First-principles data

With DFT (r2SCAN), we obtain for BiTaTeO6 (Pna21) an average volume per atom of 14 Å3/atom. Calculations on the (120) face of GeBrF (Pna2<sub>1</sub>, No. 33) with DFT (r2SCAN) yield a γ<sub>surf</sub> of 0.1 J/m2. With phonons alone in PBEsol, with the spins held in order, at 300 K, we obtain for Ga<sub>3</sub>Co<sub>13</sub> (Amm2, No. 38) a phonon-limited electron mean free path at 300 K of 19.3 nm and a phonon contribution to the electrical resistivity at 300 K of 10.43 μΩ cm. With hybrid DFT (HSE06), we obtain for SnHgSrBa (P4/nmm, No. 129) a theoretical direct band gap of 0.64 eV. With DFT (r2SCAN), we obtain for BiSnPt<sub>2</sub>HfSc (P-4m2, No. 115) a magnetic moment per atom of 0.0 μB/atom. With DD-r2SCANH with spin-orbit coupling, we obtain for Al<sub>3</sub>GaN<sub>4</sub> (P-43m, No. 215) a theoretical energy band gap of 5.5 eV. Measurements on Al3GaN4 (alloy, P63mc) find a band gap of 5.2 eV (film, doped, 295 K, photoluminescence). With DFT (r2SCAN), we obtain for V<sub>2</sub>AlN<sub>3</sub> (R-3m, No. 166) an average volume per atom of 8 Å3/atom. Calculations on the (310) face of SnZnCs<sub>2</sub> (Cmcm, No. 63) with DFT (r2SCAN) yield a γ<sub>surf</sub> of 0.2 J/m2.